Simulation summary

According to DFT-HSE06, Ca$_{3}$Ga$_{2}$O$_{6}$ in I4/mmm, tetragonal has a calculated band gap of 3.29 eV.
According to DFT-r2SCAN, Ca$_{3}$Au in Pnma, orthorhombic has a calculated band gap of 0.00 eV.
At the r²SCAN+U level, CuNb2O6 in Pbcn shows a calculated band gap of 2.33 eV. Experimentally, CuNb2O6 (phase not stated) has a band gap of 1.9 eV (powder, p-type, solution combustion synthesis, calcined at 600 C).
At the evGW0 level, Ag$_{2}$MgGeTe$_{4}$ in I-4, tetragonal shows a calculated band gap of 1.30 eV.
According to DFT-HSE06, BaAu$_{2}$S$_{2}$ in I4$_{1}$/amd, tetragonal has a calculated band gap of 2.56 eV. Experimentally, BaAu2S2 (I41/amd) has an optical gap of 2.49 eV (at an unstated temperature).
According to r²SCAN+rVV10, Nb$_{5}$Si$_{2}$As in I4/mcm, tetragonal has a calculated band gap of 0.00 eV.
At the DFT-HSE06 level, Pt$_{3}$SiC$_{32}$S$_{16}$F$_{48}$ in P-1, triclinic shows a calculated band gap of 1.16 eV.
According to DFT-HSE06, CaHfSi$_{2}$O$_{7}$ in C2, monoclinic has a calculated band gap of 6.93 eV.
According to r²SCANh, In$_{7}$Ga$_{24}$AlN$_{32}$ in P-43m, cubic has a calculated band gap of 2.22 eV.
According to HSEsol, PbZn$_{15}$Be$_{16}$Se$_{32}$ in I-4, tetragonal has a calculated band gap of 2.18 eV.
At the HSEsol level, Ca$_{4}$ZnO$_{5}$ in R-3m, rhombohedral shows a calculated band gap of 5.03 eV.
At the r²SCANh level, CuAu-ordered In$_{0.5}$Ga$_{0.5}$Sb in P-4m2, tetragonal shows a calculated band gap of 0.47 eV. Experiment gives In0.5Ga0.5Sb (alloy, F-43m) a band gap of 0.34 eV.
At the DFT-HSE06 level, ordered K$_{0.5}$Li$_{0.5}$Te in I-4m2, tetragonal shows a calculated band gap of 1.12 eV.
According to DFT-HSE06, Ga$_{2}$GeS in I-42d, tetragonal has a calculated band gap of 1.65 eV.
According to r²SCAN+rVV10, Y$_{6}$GaSe$_{2}$S$_{3}$ in C2/m, monoclinic has a calculated band gap of 0.00 eV.
According to DD-r²SCANH with spin-orbit coupling, scheelite strontium tungstate has a calculated band gap of 7.53 eV.
According to DFT-HSE06, Pb$_{15}$MgZr$_{16}$O$_{48}$ in Imm2, orthorhombic has a calculated band gap of 4.02 eV.
According to GW (G0W0@r²SCAN), carbon tetrafluoride in C2/c, monoclinic (start: r²SCAN) has a calculated band gap of 15.67 eV.
According to DFT-HSE06, MgMnTi$_{2}$O$_{6}$ in R3, rhombohedral has a calculated band gap of 3.40 eV.
At the G0W0 with spin-orbit coupling level, Cd$_{2}$Sn$_{2}$As$_{3}$P in C2, monoclinic shows a calculated band gap of 0.35 eV.
At the DFT-HSE06 level, Cd$_{31}$MnSe$_{32}$ in P-1, triclinic shows a calculated band gap of 0.54 eV.
According to DFT-HSE06, CdBe$_{4}$Te$_{5}$ in I-4m2, tetragonal has a calculated band gap of 2.52 eV.
According to DFT-HSE06, α-Y2Si2O7 in P-1 has a calculated band gap of 6.54 eV.
According to TASK, inverse spinel magnesium gallate in P4$_{1}$22, tetragonal has a calculated band gap of 4.74 eV.